DFT (LDA) gives I4MnRb2 (space group I4/mmm) (remark: not the ground state; without LO-TO splitting) a highest zone-center phonon frequency of 148 cm⁻¹.
DFT (r2SCAN) predicts that Fe2InTi (space group P4/mmm) (remark: doubtful: it relaxed to a cell whose proportions differ from the given one's by over 8%; without LO-TO splitting) has a highest zone-center phonon frequency of 255 cm⁻¹.
DFT (PBEsol) predicts that HfTiAsP (space group P63mc) (remark: without LO-TO splitting) has a highest zone-center phonon frequency of 404 cm⁻¹.
DFT (PBEsol) predicts that Al5Ru6W (space group Cmmm) (remark: without LO-TO splitting) has a highest zone-center phonon frequency of 353 cm⁻¹.
PET-OMAD-S (machine-learned potential) gives V8W (space group I4/mmm) (remark: without LO-TO splitting) a highest zone-center phonon frequency of 241 cm⁻¹.
rVV10 predicts that S8TaWZr2 (space group P3m1) (remark: without LO-TO splitting) has a highest zone-center phonon frequency of 390 cm⁻¹.
DFT (PBEsol) gives Ni2AuIn4 (space group R-3m) (remark: without LO-TO splitting) a highest zone-center phonon frequency of 191 cm⁻¹.
DFT (r2SCAN) gives Al2Fe9Zn (space group P-3m1) (remark: without LO-TO splitting) a highest zone-center phonon frequency of 368 cm⁻¹.
PET-OMat-S (machine-learned potential) predicts that Ti5Tl3 (space group Cmmm) (remark: without LO-TO splitting) has a highest zone-center phonon frequency of 222 cm⁻¹.
In experiments on CO2 (alpha-CO2 (cubic), Pa-3), the highest zone-centre phonon is 2344 cm⁻¹ (film, 65 K, infrared transmission spectroscopy). SevenNet-l3i5+D3(BJ) (machine-learned potential) predicts that CO2 (space group P42/mnm) (remark: without LO-TO splitting) has a highest zone-center phonon frequency of 2315 cm⁻¹.
EAM (force field) gives CuMoTa6W4 (space group Imm2) (remark: without LO-TO splitting) a highest zone-center phonon frequency of 216 cm⁻¹.
PET-MAD-S 1.6 (machine-learned potential) predicts that In2Al4As5P (space group P3m1) (remark: without LO-TO splitting) has a highest zone-center phonon frequency of 432 cm⁻¹.
PET-MAD-S 1.6 (machine-learned potential) gives InLaLi (space group P63/mmc) (remark: without LO-TO splitting) a highest zone-center phonon frequency of 351 cm⁻¹.
DFT (r2SCAN) gives O9ScTa3 (space group Pnma) (remark: without LO-TO splitting) a highest zone-center phonon frequency of 921 cm⁻¹.
DFT (PBEsol) predicts that GaKSe2 (space group I-42d) (remark: without LO-TO splitting) has a highest zone-center phonon frequency of 260 cm⁻¹.
PET-MAD-S 1.6 (machine-learned potential) predicts that Ag4Au4Pt (space group I4/mmm) (remark: without LO-TO splitting) has a highest zone-center phonon frequency of 148 cm⁻¹.